Calculated properties

We ran PBE+D3 on alpha-SrAl2O4 and found that its calculated minimum direct band gap is 4.37 eV. As measured, it has a band gap of 6.5 eV.
When ilmenite CoTiO3 (at the r2SCAN+U geometry) is calculated with PBE0, the calculated minimum direct band gap is 4.47 eV.
When Ni3(BO3)2 [Pnnm] is calculated with r2SCAN+rVV10, the μ_spin(Ni) is 1.66 Bohr magnetons.
We ran HSE06, corrected for spin-orbit coupling on pyrochlore Cd2Re2O7 and found that its calculated bandgap is 0.00 eV. Experiment gives it a band gap of 0 eV (pyrochlore, a metal, no gap).
We ran DFT-PBEsol on EuCdGeS4 [Ama2] and found that its a-axis length is 10.054 angstrom, its cell length b is 9.937 angstrom and its c-axis length is 6.395 angstrom.
When alpha-Hf is calculated with MS2, the longitudinal wave velocity v_l is 3.78 km s⁻¹, the transverse sound velocity v_t is 2.10 km s⁻¹ and the Debye temperature T_D is 250 K. In experiments on it, the longitudinal speed of sound is 3840 m/s, or 3.84 km/s (polycrystal), the transverse speed of sound is 2000 m/s (hcp) and the Debye temperature is 252 K (99.96% purity).
We ran BLYP on livingstonite HgSb4S8 (remark: it relaxed far from the starting structure) and found that its cell volume per atom is 35.2 Å³ per atom. In experiments on HgSb4S8 (C2/c), the volume is 24.23 Å³/atom (diffraction).
When Ba3MgTa2O9 [P-3m1] is calculated with B3LYP, the ΔE_f is -3.29 eV per atom.
We ran HSE06+D3 on L21 Ni2TiIn and found that its magnetization M is 0.17 μB per atom.
When Ba5Nb4O15 [P-3m1] is calculated with BLYP, the cell volume per atom is 15.3 Å³ per atom. Experiment gives it a volume of 14.28 Å³/atom (298 K, diffraction).
When GaNb4S8 [F-43m] is calculated with B3LYP, the μ_spin(Nb) is 0.00 Bohr magnetons.
When spinel CuRh2S4 [Fd-3m] is calculated with OFR2, the a-axis length is 9.767 angstrom. Measurements on CuRh2S4 (Fd-3m) find a = 9.72 Å (spinel).